Calculated properties

At the r2SCAN meta-GGA level, RaBaTi₂O₆ [No. 160] shows a formation energy from the elements of -3.35 eV atom⁻¹. When Sr2MgWO6 (I4/m) is measured, the band gap is 3.6 eV (powder, diffuse reflectance). According to an optimally tuned hybrid with spin-orbit coupling, cubic strontium magnesium tungstate has a theoretical energy band gap of 5.06 eV. At the GGA-PBE level, TiAu₂Cd [No. 225] shows a net spin moment of 0.00 μ_B/atom. According to GGA-PBE, tetragonal LiYO2 [I41/amd] has an effective electron mass mn* in the direction of lowest mass of 0.38 mₑ, an electron effective mass in the heaviest direction of 0.58 mₑ, a DOS effective mass of electrons mde of 0.49 mₑ, a CB to CB+1 separation ΔE at the CBM k-point of 0.63 eV, a minimum interband spacing to the next-higher band over near-edge electron states of 0.58 eV and a lowest hole effective mass in any crystal direction of 0.68 mₑ. According to r2SCAN meta-GGA, Hf₆IrAl₂ [No. 189] has a formation energy from the elements of -0.49 eV atom⁻¹. At the HSE06 hybrid DFT level, Zr(CN2)2 [C2/m] shows a theoretical energy band gap of 3.02 eV. At the r2SCAN+rVV10 level, LiTi₂TaS₆ [No. 164] shows an average volume per atom of 17.9 A^3/atom. At the r2SCAN meta-GGA level, AgInTe [No. 62] shows a formation energy from the elements of -0.15 eV atom⁻¹. According to Boltzmann equation in r2SCAN, LuSF [No. 129] (temperature: 300) has an orientationally averaged κ_lat at 300 K from r2SCAN of 4.63 W m⁻¹ K⁻¹. At the r2SCAN meta-GGA level, PdPo₃Te₂ [No. 164] shows a density ρ of 8.98 g/cc, a ΔE vs. competing phases of 68 meV per atom, an atomization energy per atom of 2.64 eV atom⁻¹ and a total density of states (TDOS) at EF of 0.47 per eV per atom. At the DD-r2SCANH with spin-orbit coupling level, Cs₂Ta₃ReO₁₂ [No. 160] shows a theoretical energy band gap of 3.82 eV. According to GGA-PBEsol, TiNbGaC [No. 186] has a resistivity anisotropy ρ_max/ρ_min of 1.17, an electrical resistivity due to phonon scattering at 300 K along the least resistive direction of 19.27 μΩ·cm and a resistivity of a square wire of width 8 nm at 300 K of 33.2 μΩ·cm.